According to r²SCAN+rVV10, NaBa3Cu3P3 (R3m) has an average volume per atom of 25 Å³/atom. According to r²SCAN, against HSE06's band edges, a P-for-S substitution in Al2 As1 Li1 S2 (#36) has an acceptor CTL w.r.t. VBM of 0.93 eV, a min(E$_{T}$ − E$_{V}$, E$_{C}$ − E$_{T}$) for the deepest defect level of 0.93 eV, an E$_{peak}$ of the acceptor emission of 1.41 eV and a classical capture barrier of 1.11 eV. In experiments on SiC (3C, F-43m), the smallest direct gap is 6.0 eV (298 K). According to DFT-HSE06, 8H-SiC (#186) has a calculated direct band gap of 4.44 eV. According to DFT-HSE06, Al2 N6 W3 (#193) has a calculated direct band gap of 1.62 eV and a calculated band gap including spin-orbit coupling of 0.88 eV. At the DFT-HSE06 level, Na2Cd3GeO6 (C2/m) shows a calculated direct band gap of 2.31 eV and a calculated band gap including spin-orbit coupling of 2.18 eV. According to DFT-HSE06, Li2 Mo3 Te4 (#2) has a calculated direct band gap of 1.53 eV and a calculated band gap including spin-orbit coupling of 1.36 eV. At the DD-RSH-CAM level, Ga1 In1 Te2 (#62) shows a calculated E$_{g}$ (DD-RSH-CAM) of 1.29 eV. At the PBEsol, with faces that a learned potential relaxed and DFT didn't level, stannite Cu2ZnSiTe4 (I-42m) shows a formation energy of a 5 nm nanoparticle from MLIP-relaxed slabs (no DFT relaxation) of -0.025 eV atom⁻¹. At the DFT-r2SCAN level, HfAs2O7 (P-1) shows an average volume per atom of 16 Å³/atom. According to r²SCAN+U, a neutral O monovacancy in Fe5 O21 Sr9 W1 (#12) (oxygen-rich environment) has an energy of formation of 0.6 eV. According to DFT-r2SCAN, Cs1 N5 Sc2 Zr2 (#65) has a heat of formation of -1.6 eV atom⁻¹. In experiments on Ba1 O3 Ru1 (3C cubic perovskite, Pm-3m), the saturation moment per atom is 0.16 μB. At the DFT-r2SCAN level, Ba1 O3 Ru1 (#194) (remark: the magnetic order is undecided) shows a magnetization M of 0.1 μ_B/atom. According to DFT-PBEsol, the (01$\bar{1}$2) face of Ga1 In2 Ni2 (#164) (NM calculation) has a surface energy of 1.2 J m-2. According to DFT-r2SCAN, As2 Mg1 Zn2 (#137) has an average volume per atom of 21 Å³/atom. According to r²SCAN (on a learned potential's structures, which DFT didn't relax again where its forces were small, with any size correction from that potential's own relaxations), F6 La1 Pr1 (#150) (ion: F, by: vacancy, directions: 3) has a 3D percolation barrier for vacancy-mediated F migration of 0.25 eV. According to DFT-r2SCAN, B1 Ba1 Na1 P2 (#69) has a magnetization M of 0.0 μ_B/atom. According to DFT-r2SCAN, Be4 N4 Th1 (#141) has a heat of formation of -1.3 eV atom⁻¹. At the DFT-PBEsol level, Cu3 Li1 Si1 Te4 (#215) shows a mass per unit volume of 5.81 g/cm3, a signed distance to the hull of all other phases (positive above) of 116 meV/atom and a DOS(E$_{F}$) of 0.11 per eV per atom. According to DFT-r2SCAN, the (111) surface of Y2RuCu (Fm-3m) has a surface energy of 1.3 J m-2. At the DD-r²SCANH with spin-orbit coupling level, Cu2 Te4 W1 (#121) shows a DD-r2SCANH minimum direct gap minus fundamental gap of 0.24 eV. According to DFT-r2SCAN, the (11$\bar{2}$1) face of CrSi2-type TaGe$_{2}$ has a WF of 4.4 eV. According to DFT-HSE06, C4 N8 Sn1 Zn3 (#5) has a calculated direct band gap of 3.75 eV. According to DFT-HSE06, orthorhombic perovskite ScAlO$_{3}$ has a heat of formation of -3.4 eV atom⁻¹. According to r²SCAN+rVV10, Cl4 Li2 Mg1 (#91) has a bulk modulus of 34 GPa.